Simulation summary

We ran PBEsol on Ca3ZnAl3Cd2 (space group P-62m, No. 189) and found that its calculated energy gap is 0.00 eV.
When SrZnSeO5 (space group C2/c, No. 15) is calculated with r2SCAN, the calculated energy gap is 1.55 eV.
We ran r2SCAN on SnSiO4 (space group P2/c, No. 13) and found that its calculated energy gap is 3.49 eV.
We ran PBEsol on NaAgAl2S4 (space group I-4, No. 82) and found that its calculated energy gap is 2.29 eV.
We ran PBEsol on TiIrZnAl (space group F-43m, No. 216) (uniaxially strained by -3% along [111]) and found that its calculated energy gap is 0.27 eV.
When Zr2N2O (space group I4/mmm, No. 139) is calculated with M06-HF, the calculated energy gap is 8.15 eV.
When Sc3ZnAl2 (space group P4/mmm, No. 123) (biaxially strained by +3% in the (110) plane) is calculated with HSEsol, the calculated energy gap is 0.00 eV.
When SrTi2Ir3 (space group P4/mmm, No. 123) is calculated with vdW-DF3-opt2, the calculated energy gap is 0.00 eV.
When Y2Fe4Si3Ge (space group Amm2) (+2.4% biaxial strain in the (001) plane) is calculated with PBEsol, the calculated energy gap is 0.00 eV.
We ran HSE06 on Ca2BiNbO6 (space group R-3, No. 148) and found that its calculated energy gap is 3.12 eV.
When BN (R3m) is measured, the optical gap is 5.95 eV (3-layer polytype, 8 K, micro-photoluminescence). We ran GFN1-xTB (tight binding) on r-BN (space group R3m) and found that its calculated energy gap is 4.03 eV.
We ran MS1 on Si3As4 (space group Fd-3m) and found that its calculated energy gap is 0.00 eV.
When Zn2SSe (space group P6_3mc, No. 186) is calculated with LDA, the calculated energy gap is 1.25 eV.
We ran HSE06 on Mg2Sc2Ni (space group I4/mmm, No. 139) and found that its calculated energy gap is 0.00 eV.
Experimentally, unstrained CdS (sphalerite, F-43m) has a band gap of 2.42 eV (298 K). When hawleyite (cadmium sulfide) (uniaxially strained by -1% along [001]) is calculated with rVV10, the calculated energy gap is 0.75 eV.
When Pb4Hg2S3Se3 (space group C2/m) is calculated with HSE06 (remark: doubtful), the calculated energy gap is 0.37 eV.